Task: estimate the r2SCAN meta-GGA result for the (111) surface of Hf6In2N (space group Fm-3m) (remark: on (111), with the saddle 0.53 eV below the gas).
Answer: r2SCAN activation energy for H₂ dissociation from the gas phase 0 eV

Q: What does PBE0 give for Ba₁₅MnO₄F₂₄ (space group No. 8)?
A: The density is 4.74 g/cm³ and the energy relative to competing phases is 71 meV atom⁻¹.

Task: estimate the r2SCAN meta-GGA result for intermetallic Rb₂Au₃ (space group No. 71).
Answer: density 8.68 g/cm³, energy relative to competing phases -23 meV atom⁻¹, cohesive energy 2.69 eV atom⁻¹ and electronic density of states at the Fermi level N(EF) 0.19 per eV per atom

Task: estimate the r2SCAN+U result for Sr₂CoWO₆ (strontium cobalt tungsten oxide) (space group No. 12).
Answer: largest site-resolved magnetic moment 2.62 μ_B, saturation magnetization 0.00 T and min(E_non-FM) − EFM -9 meV per magnetic atom
When Sr2CoWO6 (P21/c) is measured, the ordered moment is 2.35 μB (powder, for Co, 4 K, neutron diffraction).

Task: estimate the GW (G0W0 from HSE06) result for Ag₄SiO₄ (space group No. 86) (start: HSE06).
Answer: computed Eg 2.73 eV

Task: estimate the r2SCAN meta-GGA result for intermetallic Mn₁₁Sn₈ (space group No. 62).
Answer: largest site-resolved magnetic moment 3.99 μ_B, saturation magnetization 1.31 T, Fermi-level spin polarization magnitude 41 % and min(E_non-FM) − EFM 8 meV per magnetic atom

Q: What does r2SCAN meta-GGA give for the (001) surface of CaZr2Rh3 (space group P4/mmm)?
A: The Ead (intact H₂O, r2SCAN) is -0.78 eV.

Q: What does r2SCAN meta-GGA give for Ba₈Sr₂₃LuO₃₂ (barium strontium lutetium oxide) (space group No. 123)?
A: The formation energy is -2.88 eV atom⁻¹.